Calculated properties

GGA-PBEsol predicts that SnPbBiSbO4Cl2 (space group Cm) (2/2 superlattice) has a volume of 18.4 Å³/atom.
GGA-PBEsol gives ZrNi2SiGe (space group I4mm) (1/1 superlattice) a volume of 13.9 Å³/atom.
SevenNet-l3i5 (machine-learned potential) gives Cr2B3 (space group Cmcm) a volume of 7.9 Å³/atom. In the lab, it shows a volume of 8.10 Å³/atom (diffraction).
r²SCAN predicts that ZrIr2Cu (space group P4/mmm) has a volume of 15.1 Å³/atom.
GGA-PBEsol predicts that TaPd2Ni (space group I4/mmm) has a volume of 14.0 Å³/atom.
r²SCAN predicts that YAgGe (space group P6_3/mmc) has a volume of 21.3 Å³/atom.
r²SCAN gives Na2TiAlTe4 (space group P-3m1) (2 + 2 superlattice) a volume of 26.9 Å³/atom.
PET-OMat-S (machine-learned potential) predicts that Fe2PtNi3 (space group P4/mmm) has a volume of 12.0 Å³/atom.
SevenNet-l3i5 (machine-learned potential) predicts that CsAg2BrCl2 (space group Cmcm) has a volume of 34.6 Å³/atom.
r²SCAN predicts that V2IrRh (space group Cmmm) (1/1 superlattice) has a volume of 13.5 Å³/atom.
r²SCAN gives zircon-type ZrSiO4 a volume of 11.0 Å³/atom. In experiments on it, the volume is 10.97 Å³/atom (diffraction).
GGA-PBEsol predicts that hafnon (HfSiO4) has a volume of 10.7 Å³/atom. In the lab, HfSiO4 (I41/amd) shows a volume of 10.73 Å³/atom (diffraction).
PET-OMat-S (machine-learned potential) gives Rb2SrCaP2 (space group P-4m2) a volume of 35.7 Å³/atom.
PET-MAD-S 1.6 (machine-learned potential) gives BaSrHgSn (space group P4/mmm) (1/1 superlattice) a volume of 34.4 Å³/atom.
HSE gives HfZrO4 (space group Pm) (3/3 superlattice) a volume of 11.2 Å³/atom.
GGA-PBEsol gives NiAs-type TiS a volume of 14.3 Å³/atom. In the lab, it shows a volume of 15.18 Å³/atom (diffraction).
r2SCAN+rVV10 predicts that HfZrNi2Cu2Al2 (space group P3m1) (1/1 superlattice) has a volume of 14.6 Å³/atom.
GGA-PBEsol gives Mg2GeSiN4 (space group I-4) a volume of 11.2 Å³/atom.
GGA-PBEsol predicts that Sr3NBi (space group P6_3/mmc) has a volume of 28.8 Å³/atom.
SevenNet-l3i5 (machine-learned potential) gives Mo4Fe (space group I4/m) a volume of 15.0 Å³/atom.
GGA-PBEsol gives K2ZrTiO6 (space group Cm) (1/1 superlattice) a volume of 13.2 Å³/atom.
AM05 predicts that SrCaAg2AsP (space group P3m1) (1/1 superlattice) has a volume of 22.2 Å³/atom.
rev-vdW-DF2 predicts that Ga2TeS (space group P6_3mc) has a volume of 26.3 Å³/atom.
GGA-PBEsol predicts that Gd3InO (space group Pm-3m) has a volume of 21.8 Å³/atom.